DFT results

A (10$\bar{1}$0) slab of MgVN$_{2}$ (space group R$\bar{3}$m, #166) (5.8 Å film) was studied in r²SCAN, where its net magnetic moment equals 0.25 μB per atom.
Within r²SCAN, a (11$\bar{2}$0) slab of CoNi$_{3}$ (space group R$\bar{3}$m, #166) (7.3 Å film) is found to have a net magnetic moment of 1.04 μB per atom.
Within PBEsol, a (001) slab of MnCoPt$_{2}$Ni$_{2}$ (space group P2/m, #10) (19.0 Å film) is found to have a net magnetic moment of 1.16 μB per atom.
Within PBEsol+SOC, MnCo$_{3}$ (space group I4/mmm, #139) (remark: doubtful) is found to have a net magnetic moment of 0.01 μB per atom. As measured, Co0.75Mn0.25 (alloy, Fm-3m) has a saturation moment per atom of 0.5 μB (magnetisation).
The (100) surface of CuNiO2 (space group C2/m) (4.8 Å film) was studied in TASK, where its net magnetic moment equals 0.64 μB per atom.
A (110) film of RhCu4Al5 (about 9 Å thick ({310} on the underlying cubic axes), with Co for the outermost Cu) was studied in HSE06 (remark: doubtful), where its net magnetic moment equals 0.18 μB per atom.
A (001) slab of Ba$_{2}$VO$_{4}$ (space group I4/mmm, #139) (19.9 Å film) was studied in LDA, where its net magnetic moment equals 0.10 μB per atom.
A (010) slab of In$_{2}$MnZr$_{2}$S$_{6}$ (space group C2/m, #12) (5.4 Å film) was studied in HSE06 (remark: not the ground state), where its net magnetic moment equals 0.45 μB per atom.